First-principles data

CaAl2HfO6 (P4/mmm) was studied in PET-OMAD-S (machine-learned potential), where its average volume per atom equals 9.7 Å^3/atom.

Within PBEsol, Pt4GeSi3 (Pmn2_1) ((010) biaxial strain, ε = +1.2%) is found to have a density of states within about 0.4 eV of the Fermi energy of 0.257 states/eV per atom, an E_strained − E_unstrained of 3.429 meV atom⁻¹ and a half-trace of the in-plane stress tensor (compression negative) of 3.072 GPa.

Within PBE, CdCO (I2_12_12_1) is found to have a heat of formation of 0.27 eV atom⁻¹.

oxovanadium(V) phosphate (C2/c) was studied in HSE06, where its theoretical smallest direct gap equals 2.331 eV.

scandium orthoniobate (Cmmm) (uniaxially strained by +0.75% along [100]) was studied in PBE, where its longest Nb bond length in the first coordination shell equals 2.027 Å and its mean ε_trans equals -0.104 %.

Fe2PtNi5 (Pmmm) ((100) biaxial strain, ε = -2.4%) was studied in PBEsol, where its longest Fe bond length in the first coordination shell equals 2.584 Å and its relative change in the (100) interplanar spacing equals 2.678 %.

Within LDA, 3R-copper indium oxide is found to have an average volume per atom of 13.3 Å^3/atom. In experiments on it, the volume is 13.60 Å³/atom (diffraction).

zinc-blende AlAs (F-43m) (+1.6% biaxial strain in the (110) plane, other dimensions held) was studied in r2SCAN, where its theoretical energy gap equals 1.76 eV. Experimentally, unstrained AlAs (F-43m) has a band gap of 2.16 eV (approximate).

Within PBEsol, Co3Ni2Si10 (C2/m) is found to have a theoretical energy gap of 0.00 eV.

Within PBEsol, barium tin tetrafluoride (R-3m) is found to have a volumetric mass density of 5.163 g/cm3, a mean NN distance of 2.527 Å, a lattice constant a of 4.253 Å, a c of 20.45 Å and a mean bond length between the Ba site and its 8 nearest neighbours of 2.640 Å. In experiments on BaSnF4 (tetragonal, P4/nmm), the density is 5.15 g/cm³ (X-ray density).

HfO2 (P42/nmc) (+2.25% biaxial strain in the (001) plane) was studied in LDA, where its lattice constant a equals 3.607 Å, its c equals 5.031 Å, its volumetric mass density equals 10.68 g/cm3, its mean NN distance equals 2.072 Å, its minimum first-shell distance around O equals 2.072 Å and its longest O bond length in the first coordination shell equals 2.594 Å. Experimentally, unstrained HfO2 (phase not stated) has a density of 10.108 g/cm³ (X-ray diffraction).

1T-NbSe2 (P-3m1) (-3% biaxial strain in the (0001) plane) was studied in r²SCAN+rVV10, where its density of states within about 0.2 eV of the Fermi energy equals 0.511 states/eV per atom, its ⟨vF⟩ equals 5.417 10⁵ m/s, its E_strained − E_unstrained equals 19.78 meV atom⁻¹ and its half-trace of the in-plane stress tensor (compression negative) equals -5.176 GPa.